We ran PET-OMat-S (machine-learned potential) on a sheet of PtAsF (+3% uniaxial strain in its plane, at right angles to a shortest lattice vector) and found that its lowest q = 0 optical phonon frequency ν_opt (minus sign if imaginary) is 154.1 1/cm.

We ran WC on Sr2HfTiO6 (Amm2) (remark: doubtful: it includes the strain energy of another functional's geometry) and found that its enthalpy of formation is -3.33 eV atom⁻¹.

We ran LDA on SbTaC2 (P63mc) (remark: doubtful: it relaxed to a cell whose proportions differ from the given one's by over 8%) and found that its V/N is 17.5 Å³ per atom.

We ran PBEsol on NbTi3Si8 (Pmm2) (-2% uniaxial deformation along [100]) and found that its longest center-to-vertex distance in the Si coordination polyhedron is 3.126 Å and its strain averaged over the two transverse directions is 0.585 %.

We ran PBE on Mg2Zn3O5 (R3m) and found that its V/N is 12.3 Å³ per atom.

When HfTi4N5 (R-3m) ((0001) in-plane biaxial strain of +1%) is calculated with PBEsol, the V/N is 9.9 Å³ per atom.

When LaScSi2O7 (C2) ((010) in-plane biaxial strain of +1.6%) is calculated with PBE, the V/N is 13.3 Å³ per atom.

When α-quartz SiO2 (P3221) (+0.5% biaxial strain in the (0001) plane) is calculated with LAK, the V/N is 12.6 Å³ per atom. In the lab, unstrained SiO2 (P3121) shows a volume of 12.58 Å³/atom (diffraction).